Simulation summary

- Nd2CoO4 (space group Fmmm): r²SCAN (remark: not the ground state) magnetic moment 0.0 μB/atom
- InN (space group F4̄3m): PBEsol+D3 shear modulus (Hill average) 50.81 GPa, Young's modulus (Hill average) 136.1 GPa, energy relative to the wurtzite structure 11.36 meV/atom, Poisson's ratio (Hill average) 0.339, Vickers hardness (empirical estimate) 7.672 GPa, longitudinal speed of sound in a polycrystal 5.451 km/s [experimental value: InN (P63mc): Vickers hardness 11.2 GPa]
- ordered In₀.₂₅Ga₀.₇₅Se₀.₅S₀.₅ (space group P3m1): MACE-MPA-0+D3(BJ) (machine-learned potential) shear modulus (Hill average) 22.35 GPa, Young's modulus (Hill average) 55.60 GPa, elastic constant C11 85.72 GPa, elastic constant C12 27.90 GPa, elastic constant C13 13.79 GPa, elastic constant C33 55.08 GPa
- Na₂Se₃ (space group Cmc2₁): PBEsol formation energy -0.7 eV/atom
- InTe (space group I4/mcm): PET-OMAD-S (machine-learned potential) formation energy -0.3 eV/atom [experimental value: formation enthalpy -71.2 kJ/mol (298.15 K, direct synthesis in a calorimetric bomb)]
- rutile MgF₂ (space group P4₂/mnm), -1.2% biaxial strain in the (001) plane: PBEsol (remark: without LO-TO splitting) highest zone-center phonon 523 cm-1 [experimental value: unstrained MgF2 (P42/mnm): highest zone-centre phonon 515 cm⁻¹ (polarized Raman scattering at room temperature)]
- ScInGa₂O₆ (space group P3m1), +0.5% biaxial strain in the (0001) plane: PET-OMat-S+D3(BJ) (machine-learned potential) energy relative to the unstrained cell 0.648 meV/atom, mean in-plane stress, positive in tension 1.754 GPa
- ordered Sn₀.₂₅Si₀.₇₅ (space group C2): PET-MAD-S 1.6 (machine-learned potential) volume 21 Å³/atom
- GePbCSn (space group Pmm2): optB88-vdW volume 25 Å³/atom
- MoMn6Co (space group P-6m2): MACE-MPA-0 (machine-learned potential) formation energy 0.1 eV/atom
- V₃Mn₃Sn₂ (space group Pm): MACE-MPA-0 (machine-learned potential) volume 15 Å³/atom
- H2TaNbO6 (space group R-3): LDA hole mass (harmonic mean over directions) 0.739 m_e
- PbSiBi₂ (space group P3m1): PET-MAD-S 1.6 (machine-learned potential) (remark: without LO-TO splitting) highest zone-center phonon 242 cm-1
- MgCd2Te3 (space group I-4m2): MACE-MPA-0 (machine-learned potential) volume 36 Å³/atom
- Cd2SiGeO6 (space group R3): LDA formation energy -2.2 eV/atom
- GaTe, two-dimensional crystal, +1.5% biaxial strain in its plane: PBE mean distance to the nearest neighbour 2.600 Å, height between the outermost atoms 4.971 Å, shortest distance from Te to its first shell of neighbours 2.721 Å, longest distance from Te to its first shell of neighbours 2.721 Å
- TiSn₂GeO₈ (space group P1̄): MACE-MPA-0 (machine-learned potential) volume 11 Å³/atom
- Cd₅HgSe₆ (space group Cm), +1.2% uniaxial strain along [100]: PBEsol volume 28 Å³/atom
- LiHNb2O6 (space group R3), at 6 GPa: WC (remark: doubtful) electron effective mass 1.49 m_e
- Os₂Si₃ (space group Pbcn): PBEsol longest distance from Os to its first shell of neighbours 3.045 Å
- VSnSe₄, two-dimensional crystal, +0.5% uniaxial strain in its plane, at right angles to a shortest lattice vector: PBEsol work function 5.4 eV
- LuAg₂GaO₄ (space group P1): MACE-MPA-0 (machine-learned potential) formation energy -1.9 eV/atom
- ilmenite-type ZnSnO₃ (space group R3̄): HSE06@PBE calculated band gap 3.3 eV [experimental value: optical gap 3.7 eV (at an unstated temperature, by optical absorption)]
- In₂NP (space group P3m1): MACE-MPA-0 (machine-learned potential) (remark: without LO-TO splitting) highest zone-center phonon 473 cm-1
- Li₂AuGe (space group F4̄3m): rSCAN density of states within about 0.2 eV of the Fermi level 0.247 states/eV per atom, mean Fermi velocity 10.08 10⁵ m/s
- CsAlSiO₄ (space group C2): HSE06 calculated band gap 6.4 eV
- L10 NiZn (space group P4/mmm), +3% biaxial strain in the (001) plane, other dimensions held: PET-MAD-S 1.6 (machine-learned potential) lowest optical phonon at the zone centre (negative if imaginary) 206.1 cm⁻¹
- NiAuMg₂ (space group P4/mmm), +1% biaxial strain in the (110) plane: PBE lattice constant a 4.409 Å, lattice constant c 3.349 Å, density 7.763 g/cm³, mean distance to the nearest neighbour 2.768 Å, shortest distance from Mg to its first shell of neighbours 2.768 Å, longest distance from Mg to its first shell of neighbours 3.349 Å
- IrWS (space group Pmn2₁): PET-MAD-S 1.6 (machine-learned potential) (remark: doubtful: it relaxed to a cell whose proportions differ from the given one's by over 8%) bulk modulus 190 GPa
- In₂Al₂PBi₃ (space group Pmm2), +1.2% biaxial strain in the (010) plane: MACE-MPA-0 (machine-learned potential) energy relative to the unstrained cell 1.740 meV/atom, mean in-plane stress, positive in tension 0.713 GPa
- Y₂NiIn₈ (space group P4/mmm): PBE formation energy -0.3 eV/atom
- Mo₃CrN₄ (space group P6̄m2), -1.6% biaxial strain in the (0001) plane: PBEsol strain normal to the (0001) plane 0.835 %